Crystal	Symmetry	System	experimental value	Theory	Remark	Result
CuInSnTe4	I-4	-	-	HSE06	-	computed smallest direct gap 1.266 eV
GaAl3N4	C2/m	(001) plane strained biaxially by -0.5%	-	PET-MAD-S 1.6 (machine-learned potential)	-	volume 8.5 Å³/atom
ScCuIn	F-43m	-	-	PBEsol	-	density of states within about 0.2 eV of the Fermi level 1.164 states/eV per atom; mean Fermi velocity 2.729 10⁵ m/s; Drude plasma energy (mean over directions) 3.803 eV; resistivity times mean free path, ρλ (mean over directions) 12.07 10⁻¹⁶ Ω m²
AgCuCdGeSe3S	P1	-	-	PBEsol	-	transverse speed of sound in a polycrystal 1.888 km/s; elastic Debye temperature 221.8 K
MgAgCl3	R-3	biaxially strained by +4.5% in the (0001) plane, cell otherwise fixed	-	r2SCAN0	-	computed band gap 5.70 eV
NaCl-type CdSe	-	(110) plane strained biaxially by +1.2%	-	r2SCAN	-	density of states within about 0.2 eV of the Fermi level 0.144 states/eV per atom; energy relative to the unstrained cell 2.419 meV/atom; mean in-plane stress, positive in tension 1.383 GPa; mean Fermi velocity 3.072 10⁵ m/s
InGaP2	P3m1	-	Ga0.5In0.5P (alloy, F-43m): hole mobility 40 cm²/(V s) (1e+18 carriers per cm³, 300 K, p-type, Zn-doped)	PBEsol on HSE06 bands + SOC	-	hole mobility at 300 K (in the basal plane) 208.4 cm²/(V s); hole mobility at 300 K (along c) 111.2 cm²/(V s); hole mobility at 300 K (along the stress) 208.4 cm²/(V s); hole mobility at 300 K (across the stress, on average) 159.8 cm²/(V s)
CaGaAlS4	P4/nbm	-	-	r2SCAN	-	lowest optical phonon at the zone centre (negative if imaginary) 84.44 cm⁻¹
La3Au3Bi2SbH3	R3	-	-	r2SCAN	-	hole mass (harmonic mean over directions) 0.138 m_e
Ca2InGaN2	P4mm	-	-	HSE06	-	bulk modulus 79 GPa
Al4SbAs3	P2_1	-	-	HSE06	-	volume 22.4 Å³/atom
ScTlSnBr6	P312	-	-	r2SCAN+rVV10	-	formation energy -1.54 eV/atom
CdSnGeZnO4	Pm	-	-	r2SCAN	-	static dielectric constant 16.6
CaO	F-43m	-	CaO (Fm-3m): highest zone-centre phonon 311 cm⁻¹	PBEsol	without LO-TO splitting	highest zone-center phonon 382 cm-1
GaMoO4F	P4/nmm	-	-	HSE12s	-	volume 12.9 Å³/atom
InAlGa2As4	I-4	-	-	r2SCAN	-	highest zone-centre vibration of the computed cell 343.9 cm⁻¹; energy of mixing from InGa3As4 and InAl3As4 in the I-42m structure 1.751 meV/atom
YNiB2	Amm2	at p = 6 GPa	-	r2SCAN	-	lowest optical phonon at the zone centre (negative if imaginary) 154.4 cm⁻¹
Ti4V2CN5	P3m1	-	-	LDA	doubtful: it includes the strain energy of another functional's geometry	formation energy -1.58 eV/atom
BaAg2S2	P-3m1	-	-	PBEsol	doubtful	static dielectric constant 15.3
CeCo2P2	I4/mmm	-	-	PBEsol+SOC	-	magnetic moment 0.24 μB/atom
In2AgZn	P4mm	-	-	AM05	-	volume 20.2 Å³/atom
Hf2Pb	I4/mcm	-	-	r2SCAN+SOC	-	volume 22.9 Å³/atom
BaRh2GeAs	Fmm2	-	-	LDA	-	density of states within about 0.4 eV of the Fermi level 0.521 states/eV per atom
ZrIr2In	P4/mmm	-	-	MACE-MPA-0 (machine-learned potential)	-	elastic constant C44 82.18 GPa; Poisson's ratio (Hill average) 0.325; longitudinal speed of sound in a polycrystal 4.606 km/s; transverse speed of sound in a polycrystal 2.346 km/s; elastic Debye temperature 302.6 K
KIO3	Pmn2_1	-	KIO3 (P1): optical gap 4.02 eV (single crystal, 298 K, optical absorption edge)	PBE0-1/3+SOC	-	computed band gap 5.12 eV
BaLuB2O6	R-3	-	-	PBEsol+U	-	density of states within about 0.2 eV of the Fermi level 0.777 states/eV per atom
Ba2Ag2Bi2Se5S	Pm	-	-	PBEsol	-	formation energy -0.90 eV/atom
SrAl2Te4	I422	-	-	r2SCAN	-	formation energy -1.01 eV/atom
TaNi5	Cmmm	-	-	HSE06	-	density of states within about 0.2 eV of the Fermi level 0.421 states/eV per atom
Na2MgSiS4	I-42m	-	-	r2SCAN	without LO-TO splitting	highest zone-center phonon 519 cm-1
fluorite CdF2	Fm-3m	-2.25% uniaxial strain along [111]	unstrained CdF2 (Fm-3m): band gap 8.0 eV (approximate value)	r2SCAN	-	computed band gap 3.73 eV
inverse perovskite Ti3InN	-	-	-	r2SCAN	-	volume 14.6 Å³/atom